Formula & Space group & Method & Remark & Result & measured \\
\hline
YbCdGe & P-62m & r²SCAN & - & volume per atom 22.2 A^3/atom & - \\
Au$_{4}$Tl$_{3}$ & R-3m & PET-OMAD, quasi-harmonic to first order (on a structure that the potential relaxed and DFT didn't) & - & mean linear thermal expansivity at 300 K calculated with a machine-learned force field (MLFF) 22.0 10⁻⁶/K; average Grüneisen parameter at 300 K from a machine-learning potential 2.59; MLIP-predicted coefficient of thermal expansion α$_{a}$ at 300 K 19.3 10⁻⁶/K; coefficient of thermal expansion in the b direction at 300 K calculated with a machine learning interatomic potential 19.3 10⁻⁶/K; linear thermal expansion coefficient α$_{c}$ at 300 K calculated with a machine learning interatomic potential 27.3 10⁻⁶/K & - \\
In3P2SBr & Pmn21 & r²SCAN+rVV10 & - & average electron effective mass 0.17 m_e & - \\
Mg$_{2}$Rh$_{3}$Si & R-3m & r²SCAN & - & ΔH$_{f}$ -0.60 eV atom⁻¹ & - \\
Ba2Pd4Sb2Se & P-3m1 & r²SCAN & - & crystallographic density D$_{x}$ 7.49 g/cm^3; formation energy ΔE$_{cp}$ relative to the most competing phases 38 meV/atom; cohesive energy E$_{c}$ 4.17 eV atom⁻¹; density of states at the Fermi energy 0.40 per eV per atom & - \\
NiTi$_{2}$S$_{4}$ & Fd-3m & r²SCAN & - & volume per atom 17.1 A^3/atom & - \\
CdSiP2 & I-42d & evGW0 & - & calculated band-gap energy 2.22 eV & band gap = 2.2 eV (chalcopyrite, 298 K) \\
K$_{2}$InTaSe$_{4}$ & I-42m & r²SCAN+rVV10 & - & volume per atom 30.4 A^3/atom & - \\
LiSn(NH2)3 & P21/c & r²SCAN+rVV10 & - & crystallographic density D$_{x}$ 2.49 g/cm^3; formation energy ΔE$_{cp}$ relative to the most competing phases -1 meV/atom; cohesive energy E$_{c}$ 3.44 eV atom⁻¹ & - \\
Ni$_{2}$Po$_{2}$Cl & P3m1 & r²SCAN & the magnetic order is undecided & largest atomic magnetic moment 1.54 μB; μ$_{0M}$ 0.07 T; magnitude of the spin polarisation of the Fermi-level density of states 43 %; energy change from FM to the most stable non-FM ordering 3 meV per magnetic atom & - \\
Sr$_{2}$(CO$_{3}$)(SeO$_{3}$) & Pm & GGA-PBEsol & - & magnetic moment 0.00 μ_B/atom & - \\
HgNa2GeO4 & I-4 & r²SCAN & - & ΔH$_{f}$ -1.52 eV atom⁻¹ & - \\
BaCu$_{2}$SnS$_{4}$ & P3$_{1}$21 & HSE & - & calculated band-gap energy 1.61 eV & band gap = 1.88 eV (UV-vis diffuse reflectance) \\
CsCuS$_{2}$ & Cmcm & r²SCAN+rVV10 & - & ΔH$_{f}$ -0.69 eV atom⁻¹ & - \\
La(CN$_{2}$)Cl & P2$_{1}$/m & r²SCAN & without LO-TO splitting & ω$_{max}$(Γ) 2058 cm-1 & - \\
B2 KH & - & HSE & - & calculated band-gap energy 3.21 eV & - \\
LuInAl2 & P4/mmm & r²SCAN & - & crystallographic density D$_{x}$ 7.21 g/cm^3; cohesive energy E$_{c}$ 3.86 eV atom⁻¹; density of states at the Fermi energy 0.325 per eV per atom & - \\
Tl4(I2)(IO3)2I2 & C2/m & r²SCAN+rVV10 & - & crystallographic density D$_{x}$ 6.45 g/cm^3; formation energy ΔE$_{cp}$ relative to the most competing phases 39 meV/atom; cohesive energy E$_{c}$ 2.73 eV atom⁻¹ & - \\
NaMg2Se2Cl & Cmc21 & r²SCAN & - & crystallographic density D$_{x}$ 2.76 g/cm^3; formation energy ΔE$_{cp}$ relative to the most competing phases 46 meV/atom; cohesive energy E$_{c}$ 3.44 eV atom⁻¹ & - \\
Ca$_{3}$Pd$_{4}$In$_{4}$ & I-43m & r²SCAN & - & magnetic moment 0.00 μ_B/atom & - \\
Rb2MgGeBr6 & P21 & HSE & - & calculated band-gap energy 3.14 eV & - \\
PdMo$_{2}$O$_{7}$ & C2 & HSE & - & magnetic moment 0.00 μ_B/atom & - \\
Rb3Lu(PO4)2 & P-3m1 & r²SCAN, of the electrons alone, at long wavelengths & - & optical index n 1.633; birefringence 0.034 & - \\
Hf$_{4}$Al$_{3}$ & P6/mmm & r²SCAN+rVV10 & - & spin polarization of the current (negative for minority spin) 0.0 %; v$_{F}$ (rms) 5.24 10⁵ m/s; minimum plasma frequency over all directions 2.71 eV; ρλ product 22.1 10⁻¹⁶ Ω m²; resistivity times electron mean free path along the axis where the product is smallest 12.3 10⁻¹⁶ Ω m²; ρλ along the worst axis 36.8 10⁻¹⁶ Ω m² & - \\
LiNb2Se4 & R-3m & r²SCAN+rVV10 & - & crystallographic density D$_{x}$ 6.06 g/cm^3; formation energy ΔE$_{cp}$ relative to the most competing phases 22 meV/atom; cohesive energy E$_{c}$ 4.86 eV atom⁻¹; density of states at the Fermi energy 0.47 per eV per atom & - \\
AcTeBr & Pmmn & r²SCAN & - & ΔH$_{f}$ -2.05 eV atom⁻¹ & - \\
PbSn(CN$_{2}$)$_{2}$ & Pmc2$_{1}$ & r²SCAN+rVV10 & - & conduction-band density of states effective mass 1.21 m_e; minimum directional electron effective mass 0.61 m_e; heaviest principal electron mass 0.74 m_e; energy of the next band above the CBM at the same k-point, relative to the CBM 0.00 eV; density of states effective mass of holes m$_{dh}$ 5.68 m_e; effective hole mass m$_{h}$* along the direction of smallest mass 0.26 m_e & - \\
Li$_{5}$Mg$_{2}$N$_{3}$ & R-3m & r²SCAN & - & ΔH$_{f}$ -0.59 eV atom⁻¹ & - \\
KLu2F7 & Cmmm & HSE & - & calculated lowest direct bandgap 8.62 eV & - \\
PbGe$_{3}$Se$_{4}$ & Pm & optB86b-vdW & - & crystallographic density D$_{x}$ 6.24 g/cm^3; formation energy ΔE$_{cp}$ relative to the most competing phases 28 meV/atom & - \\
CaZnSb$_{2}$ & P2$_{1}$/m & r²SCAN+rVV10 & - & volume per atom 25.4 A^3/atom & - \\
Sr$_{2}$InN & Cmcm & r²SCAN+rVV10, from the optical spectrum & - & free-carrier plasma energy 2.53 eV & - \\